DFT results

r²SCAN run on calcium molybdenum oxide [#88], at 16 gigapascals finished: volume = 11 Å³ per atom; vs measured: CaMoO4 (I41/a) at ambient pressure: volume 12.98 Å³/atom (diffraction)
SevenNet-l3i5+D3(BJ) (machine-learned potential) run on LaBaO2Br [I4mm] finished: volume = 24 Å³ per atom
SCAN run on W3Se2Te4 [P3m1], +1.6% uniaxial strain along [1-100], other dimensions held finished: computed smallest direct gap = 0.268 eV
PBEsol+SOC run on CoPt4Zn [#123] finished: magnetic moment = 0.4 μB per atom
r²SCAN run on rock-salt YN [Fm-3m], -1.6% biaxial strain in the (110) plane finished: volume = 14 Å³ per atom; vs measured: unstrained YN (Fm-3m): volume 14.50 Å³/atom (diffraction)
PET-OMat-S (machine-learned potential) run on Ir2CoPtSi2 [#156] finished: lowest optical phonon at the zone centre (negative if imaginary) = 58.30 cm⁻¹
PET-OMat-S (machine-learned potential) run on CaCuTiH6 [#216] finished: lowest optical phonon at the zone centre (negative if imaginary) = -280.9 cm⁻¹
MACE-MPA-0 (machine-learned potential) run on Sr2CaO2I2 [#12] finished: formation energy = -2.5 eV per atom
r²SCAN run on In6NSb2PAs2 [#8], (001)-plane biaxial strain: +2.4%, cell clamped out of plane finished: mean distance to the nearest neighbour = 2.546 Å, shortest distance from Sb to its first shell of neighbours = 2.775 Å, longest distance from Sb to its first shell of neighbours = 2.978 Å
LDA (VWN) run on TiMoP2 [P63/mmc] finished: density of states within about 0.2 eV of the Fermi level = 0.519 states/eV per atom
r²SCAN run on FeCo2Ni2Pt [#38], Amm2 chemical order, 57% hetero-pairs finished: density of states within about 0.4 eV of the Fermi level = 0.810 states/eV per atom, spin polarisation near the Fermi level = -63.52 %, largest spin moment on one atom = 3.091 μB, energy relative to the Cm order = -3.033 meV/atom
evGW@r²SCAN run on PbBi2S4 [#166], (0001)-plane biaxial strain: -3%, cell clamped out of plane finished: computed band gap = 1.1 eV